Calculated properties

At the r²SCAN+D4 level, MgHg₂Zn₃S₆ (P3m1, No. 156) (at 2 gigapascals) shows a calculated bandgap energy of 1.32 eV. At the N12-SX level, SrCa₂As₂ (P3̄m1, No. 164) shows a calculated direct band gap of 2.425 eV. At the hybrid DFT (HSE06) level, ZrAgAl (P-6m2) (+0.75% uniaxial strain along [0001]) shows an electronic density of states near the Fermi level (within about 0.2 eV) of 0.448 states/eV per atom, a ⟨vF⟩ of 5.038 10⁵ m/s, an energy relative to the unstrained structure of 0.478 meV/atom and a uniaxial stress (+ tensile, − compressive) of 0.738 GPa. At the PET-OMAD-S (machine-learned potential) level, SrAlPd₂Ga (I4̄m2, No. 119) shows a lowest optical phonon frequency at Γ (imaginary shown as negative) of 96.96 cm⁻¹. According to DFT (PBEsol), NiTa₂S₆ (P4₂/mnm, No. 136) has a cell volume per atom of 18.4 Å³/atom. According to hybrid DFT (HSE06), CdPdAu₆ (I4/mmm, No. 139) (at 6 gigapascals) has a cell volume per atom of 16.8 Å³/atom. At the DFT (PBEsol) level, Ti₂GeO (R3̄m, No. 166) shows a ρ0λ along c of 14.08 10⁻¹⁶ Ω m². At the DFT (r2SCAN) level, ScFeAu₄ (P4/mmm, No. 123) shows a cell volume per atom of 17.2 Å³/atom. At the MS1 level, In2Al2PAs3 (Pmm2) shows a cell volume per atom of 25.1 Å³/atom. At the DFT (r2SCAN) level, In5Ga3As8 (R3m) shows a formation energy per atom of -0.39 eV atom⁻¹. According to r²SCAN+SOC, CsNS₃ (R3m, No. 160) (remark: doubtful: it includes the strain energy of another functional's geometry) has a formation energy per atom of -0.09 eV atom⁻¹. According to rSCAN, AlAsSiSe (P3m1, No. 156) (remark: doubtful: it includes the strain energy of another functional's geometry) has a formation energy per atom of -0.49 eV atom⁻¹. At the hybrid DFT (HSE06) level, In₄B₂As₃Sb₃ (P3m1, No. 156) shows an electronic density of states near the Fermi level (within about 0.4 eV) of 0.083 states/eV per atom. According to DFT (PBEsol), ordered HgS₀.₂Se₀.₈ (I4/mmm, No. 139) has a lowest optical phonon frequency at Γ (imaginary shown as negative) of 26.42 cm⁻¹. At the PET-OMat-S (machine-learned potential) level, ErAl₂ (P6/mmm, No. 191) shows a lowest optical phonon frequency at Γ (imaginary shown as negative) of 151.7 cm⁻¹. According to TPSSh, RbKAu₂SeS (Amm2, No. 38) (ε_biax = +0.5% in the (001) plane) has a calculated direct band gap of 2.907 eV. At the hybrid DFT (HSE06) level, In4GaP3As2 (R3m) (+1.5% uniaxial strain along [11-20]) shows a calculated direct band gap of 0.629 eV. At the MACE-MPA-0 (machine-learned potential) level, Sc₂TiAlC (P4/mmm, No. 123) shows a cell volume per atom of 16.9 Å³/atom. According to DFT (r2SCAN), MgNdPtGe₂ (I4̄m2, No. 119) has a net magnetization of 0.65 μ_B/atom. According to DFT (PBEsol), SnTe (P63/mmc) has an E − E_rocksalt of 174.7 meV/atom. At the hybrid DFT (HSE06) level, SrCaMgPSb (Cmc2₁, No. 36) shows a conduction-band effective mass of 0.32 mₑ. In the lab, unstrained Bi2O2Se (I4/mmm) shows a volume of 18.49 Å³/atom (diffraction). At the DFT (r2SCAN) level, Bi2O2Se (I4/mmm) (+1% uniaxial strain along [100]) shows a cell volume per atom of 18.7 Å³/atom. At the DFT (r2SCAN) level, Sc₂Ru₃Ir (R3̄m, No. 166) (cell parameters taken from Sc₂Fe₃Ir) shows an electronic density of states near the Fermi level (within about 0.2 eV) of 0.743 states/eV per atom. At the hybrid DFT (HSE06) level, Sn2ZnN (C2/m) shows a calculated bandgap energy of 0.00 eV.